First-principles data

Within PBEsol, Er_La in rhombohedral GaLaO3 (substitution level 1/6) is found to have a computed widest gap in the density of states around EF of 2.670 eV and a computed energy separation between the highest filled and lowest empty states of 0.694 eV. Measurements on undoped GaLaO3 (Pnma) find a band gap of 4.4 eV.